First-principles data

According to HSE06 hybrid DFT, CrCuSe4 (chromium copper selenide) (P2/m) has a largest local magnetic moment (spin contribution) of 3.086 μB.

According to HSE06 hybrid DFT, Mn3Co4Ge2 (manganese cobalt germanide) (P-3m1) has a theoretical band gap of 0.00 eV.

According to DFT (PBEsol), Al3NPAs (P3m1) (+1% uniaxial strain parallel to [1-100]) has an average volume per atom of 17.6 Å³ per atom.

At the HSE06+D3(BJ) level, AuAsCO (P21/m) shows a wavenumber of the lowest-lying optical phonon at the Brillouin zone centre (negative if imaginary) of 39.38 cm⁻¹.

According to r2SCAN meta-GGA, TaNO (I41md) (+1.5% biaxial strain in the (001) plane) (remark: without LO-TO splitting) has a maximum zone-center phonon frequency (no LO-TO splitting) of 794 cm⁻¹. When unstrained TaNO (P21/c) is measured, the highest zone-centre phonon is 835 cm⁻¹ (powder, Raman at ambient conditions).

At the PET-MAD-S 1.6+D3(BJ) (machine-learned potential) level, Cu2SiO3 (Cmc21) shows an average volume per atom of 12.4 Å³ per atom.

At the PET-OMat-S (machine-learned potential) level, ZrNbIn intermetallic (I4mm) (remark: without LO-TO splitting) shows a maximum zone-center phonon frequency (no LO-TO splitting) of 177 cm⁻¹.

According to PET-MAD-S 1.6 (machine-learned potential), ZrTiSi (zirconium titanium silicide) (P4/nmm) (remark: without LO-TO splitting) has a maximum zone-center phonon frequency (no LO-TO splitting) of 330 cm⁻¹.

At the PET-OMat-S (machine-learned potential) level, CaZn3O4 (R-3m) shows an average volume per atom of 11.1 Å³ per atom.

At the MACE-MPA-0 (machine-learned potential) level, HfTiNbGe (P4mm) shows a single-crystal elastic constant C44 of 62.31 GPa, a Poisson's ratio from the Hill-averaged bulk and shear moduli of 0.337, an aggregate compressional wave velocity VP of 4.806 km s⁻¹, a transverse acoustic velocity vT in polycrystalline form of 2.384 km s⁻¹ and an elastic-constant Debye temperature TD of 304.9 K.

According to DFT (PBEsol), PtCd2In intermetallic (P4/mmm) has an electrical resistivity at 300 K of 9.9 micro-ohm cm.

At the r2SCAN meta-GGA level, Cd5Se3Te2 (R3m) (+1.5% uniaxial strain along [0001], other dimensions held) shows a wavenumber of the lowest-lying optical phonon at the Brillouin zone centre (negative if imaginary) of 21.84 cm⁻¹.